Simulation summary

Compound, Symmetry, Functional, Result, lab value
CsBa2SnS4Cl, "I4/mcm, no. 140", r2SCAN+rVV10, crystal density 4.25 g/cm3; energy relative to competing phases -16 meV per atom; cohesive energy (E_coh) 4.34 eV/atom, "CsBa2SnS4Cl (α, monoclinic): density = 4.17 g/cm³ (X-ray density)"
Pr2ScRhO6 (praseodymium scandium rhodium oxide), "P21/c, no. 14", r2SCAN, static k value 19.0, -
ordered Sn0.2Si0.8, "Pnma, no. 62", HSE06+D3, E_form 0.08 eV/atom, -
BaMg2Sb2 (barium magnesium antimonide), "I4/mmm, no. 139", r2SCAN+rVV10, crystal density 4.68 g/cm3; energy relative to competing phases 37 meV per atom; cohesive energy (E_coh) 3.21 eV/atom, "BaMg2Sb2 (Al2CaSi2 type, P-3m1): density = 4.47 g/cm³ (X-ray density)"
NaNbH6Si2O10, "C2, no. 5", "a learned potential, harmonic, on a structure that the potential relaxed and DFT didn't", "wavenumber of the lowest-lying q = 0 optical phonon computed with an ML potential (negative for an unstable mode) -46 1/cm; maximum phonon frequency at Γ from a machine-learned interatomic potential (no NAC) 3791 1/cm; lowest vibrational wavenumber among modes that double the unit cell (machine-learned force field, negative when imaginary) -43 1/cm; largest imaginary phonon frequency from a machine-learning potential (given as negative, 0 if none) -46 1/cm; highest phonon frequency from a machine-learned interatomic potential 3794 1/cm", -
K-Na-Ag-Bi compound KNaAgBi, "P4/nmm, no. 129", r2SCAN+rVV10, cell volume per atom 26.7 Å³/atom, -
Pt3Pb2Se2 (platinum lead selenide), "Pmmn, no. 59", r2SCAN+rVV10, E_form -0.40 eV/atom, -
Ga3Te4Cl, "Cm, no. 8", DD-r2SCANH with spin-orbit coupling, "smallest vertical gap relative to the band gap Eg, both from DD-r2SCANH 0.04 eV", -
La-Lu-Pd-Ag compound La2Lu3Pd2Ag2, "I4/mmm, no. 139", PBEsol, cell volume per atom 23.0 Å³/atom, -
Y-Pd-In compound Y2PdIn, "Fm-3m, no. 225", PBEsol, crystal density 7.10 g/cm3; DOS(EF) 0.80 per eV per atom, -
ICl3 (iodine(III) chloride), "P-1, no. 2", "r2SCAN, of the electrons alone", refractive index anisotropy (Δn) 0.703; refractive index (RI) 2.003, -
Re2OsSi2 (rhenium osmium silicide), "I4/mmm, no. 139", PBEsol, net spin moment 0.00 Bohr magnetons per atom, -
Ca2Sn3Te5, R-3m, HSE06, calculated Eg 0.79 eV, -
CsLi2Cl3 (cesium lithium chloride), "Pbcn, no. 60", r2SCAN+rVV10, cell volume per atom 25.2 Å³/atom, -
Hf-Cu-Au-Al compound Hf3CuAu2Al3, "P-62m, no. 189", r2SCAN, cell volume per atom 17.4 Å³/atom, -
Mo-Ir compound MoIr, "P4/mmm, no. 123", r2SCAN, cell volume per atom 14.8 Å³/atom, MoIr (Pmma): volume = 14.64 Å³/atom (diffraction)